Computed values

Task: estimate the DFT-r2SCAN result for monoclinic WAs2 (tungsten diarsenide) (C2/m, No. 12).
Answer: net moment 0.00 μB per atom

Q: What does HSE06+D3 give for rhombohedral PbBi2O4 (R-3m, No. 166)?
A: The net moment is 0.00 μB per atom.

Q: What does DFT-r2SCAN give for V6GaSi (Pm-3)?
A: The net moment is 0.29 μB per atom.

Task: estimate the r2SCAN+rVV10 result for tetragonal CuBe2AlTe4 (I-4, No. 82).
Answer: net moment 0.00 μB per atom

Task: estimate the DFT-r2SCAN result for tetragonal CuHg2AlS4 (I-4, No. 82).
Answer: net moment 0.00 μB per atom

Task: estimate the HSE06+D3 result for monoclinic Si2Te3 (silicon telluride) (C2, No. 5).
Answer: net moment 0.00 μB per atom

Task: estimate the DFT (LDA) result for cubic Sc8Co7Rh (Pm-3m, No. 221).
Answer: net moment 0.00 μB per atom

Q: What does DFT-r2SCAN give for trigonal BaBi2O (P-3m1, No. 164)?
A: The net moment is 0.00 μB per atom.

Q: What does DFT-HSE06 give for tetragonal PdPtS2 (I4_122, No. 98)?
A: The net moment is 0.00 μB per atom.

Task: estimate the DFT-r2SCAN result for rhombohedral Ca2Cu3Zn14 (R-3m, No. 166).
Answer: net moment 0.00 μB per atom

Q: What does DFT-r2SCAN give for Be4TeSe3 (P-43m)?
A: The net moment is 0.00 μB per atom.

Q: What does DFT-r2SCAN give for rhombohedral Cu2InO4 (R-3m, No. 166)?
A: The net moment is 0.00 μB per atom.

Q: What does DFT-r2SCAN give for TiMoN2 (P63/mmc)?
A: The net moment is 0.00 μB per atom.

Q: What does DFT-PBEsol give for tetragonal NaPt3P (P4/nmm, No. 129)?
A: The net moment is 0.00 μB per atom.

Q: What does DFT-r2SCAN give for orthorhombic Co4GeB (Pnma, No. 62) (remark: the magnetic order is undecided)?
A: The net moment is 0.00 μB per atom.

Q: What does DFT-HSE06 give for alpha-PbO2-type zinc fluoride?
A: The net moment is 0.00 μB per atom.

Task: estimate the DFT-r2SCAN result for orthorhombic RbZnIn2P3 (Ama2, No. 40).
Answer: net moment 0.00 μB per atom

Task: estimate the r2SCAN+rVV10 result for (OF2)(PF5) (C2/m).
Answer: net moment 0.00 μB per atom

Q: What does r2SCAN+rVV10 give for IrPt3Cu2Au2As (Amm2)?
A: The net moment is 0.00 μB per atom.

Task: estimate the DFT-r2SCAN result for rhombohedral Sc2Hf5O13 (R3, No. 146).
Answer: net moment 0.00 μB per atom

Q: What does DFT-r2SCAN give for monoclinic Cu2ZnS3 (Cc, No. 9)?
A: The net moment is 0.00 μB per atom.

Task: estimate the DFT-r2SCAN result for orthorhombic Ra3Sn (Pnma, No. 62).
Answer: net moment 0.00 μB per atom

Q: What does r2SCAN+U give for orthorhombic SmMoO3 (Cmcm, No. 63) (remark: 4f moments left out)?
A: The net moment is 0.00 μB per atom.

Q: What does DFT-r2SCAN give for hexagonal YHfTaB6 (P6mm, No. 183)?
A: The net moment is 0.00 μB per atom.

Task: estimate the vdW-DF-cx result for YSiF (Cmcm).
Answer: net moment 0.00 μB per atom

Q: What does DFT-r2SCAN give for tetragonal Cu4MgNb2Te8 (P-4m2, No. 115)?
A: The net moment is 0.00 μB per atom.

Q: What does r2SCANh give for orthorhombic BaGa2O4 (barium gallate) (Pna2_1, No. 33)?
A: The net moment is 0.00 μB per atom.

Q: What does DFT-r2SCAN give for Ba2CeMnO6 (Fm-3m)?
A: The net moment is 0.00 μB per atom.

Q: What does DFT-r2SCAN give for GdFeO3-type SRO?
A: The net moment is 0.40 μB per atom.
In the lab, SrRuO3 (Pnma) shows a saturation moment per atom of 0.32 μB (orthorhombic perovskite, single crystal, magnetization).

Task: estimate the DFT-r2SCAN result for cubic LiScPb (F-43m, No. 216).
Answer: net moment 0.00 μB per atom

Task: estimate the r2SCAN+U result for monoclinic Co2FeAu3O6 (C2/m, No. 12).
Answer: net moment 0.00 μB per atom

Q: What does HSE06+D3 give for romarchite (tin monoxide)?
A: The net moment is 0.00 μB per atom.